First-principles data

Crystal	Space group	System	Theory	Result	experiment
scandium(III) selenide (Sc₂Se₃)	Pnma, #62	-1% biaxial strain in the (100) plane	r²SCAN	a 10.67 Å; b 3.748 Å; unit-cell edge length c 10.53 Å; mass per unit volume 5.155 g/cc; average nearest-neighbor distance 2.741 Å; shortest Sc nearest-neighbour distance 2.727 Å	unstrained Sc2Se3 (Sc2S3 type, orthorhombic, Fddd): density = 4.55 g/cm³ (298 K)
ordered Sn₀.₅Ge₀.₅O₂	Cmmm, #65	-1% biaxial strain in the (001) plane	GGA-PBEsol	a 6.386 Å; b 6.496 Å; unit-cell edge length c 3.082 Å; mass per unit volume 6.631 g/cc; average nearest-neighbor distance 1.920 Å; shortest Sn nearest-neighbour distance 2.036 Å	-
ordered Hf₀.₅Zr₀.₅Se₂	R3̄m, #166	at 6 GPa	r²SCAN	a 4.928 Å; unit-cell edge length c 17.69 Å; mass per unit volume 7.841 g/cc; average nearest-neighbor distance 2.632 Å	-
21R-SiC	R3m	+1% biaxial strain in the (11-20) plane	LDA	a 3.088 Å; unit-cell edge length c 53.19 Å; mass per unit volume 3.205 g/cc; average nearest-neighbor distance 1.884 Å; shortest Si nearest-neighbour distance 1.884 Å; distance from silicon to the furthest atom in its first coordination sphere 1.902 Å	unstrained SiC (21R, R3m): a = 3.08, c = 52.89 Å; unstrained SiC (hexagonal, P63mc): density = 3.17 g/cm³ (single crystal)
BaTiO3	Amm2	-	GGA-PBE	a 3.982 Å; b 5.808 Å; unit-cell edge length c 5.860 Å; mass per unit volume 5.715 g/cc; average nearest-neighbor distance 2.069 Å; minimum nearest-neighbour distance for Ti 1.849 Å	a = 3.99, b = 5.669, c = 5.682 Å (diffraction, on the paper's own axes); BaTiO3 (tetragonal, P4mm): density = 6000 kg/m³
V₃Co₂NiSi₃	P3m1, #156	+0.8% uniaxial strain along [1-100]	GGA-PBE	a 3.847 Å; unit-cell edge length c 9.620 Å; mass per unit volume 5.599 g/cc; average nearest-neighbor distance 2.337 Å; shortest Ni nearest-neighbour distance 2.339 Å; distance from nickel to the furthest atom in its first coordination sphere 2.574 Å	-
K2PtBr4	P4/mmm	+0.8% biaxial strain in the (001) plane	GGA-PBE	a 7.559 Å; unit-cell edge length c 4.462 Å; mass per unit volume 3.862 g/cc; average nearest-neighbor distance 2.759 Å; shortest Br nearest-neighbour distance 2.467 Å; distance from bromine to the furthest atom in its first coordination sphere 2.467 Å	unstrained K2PtBr4 (P4/mmm): a = 7.35, c = 4.326 Å (cell quoted from ICSD 6063)
VPtSe₄	P2/m, #10	-	PBE+D3(BJ)	a 5.351 Å; b 3.571 Å; unit-cell edge length c 6.292 Å; mass per unit volume 7.761 g/cc; average nearest-neighbor distance 2.506 Å; angle between the a and c axes of the conventional cell 90.25 deg	-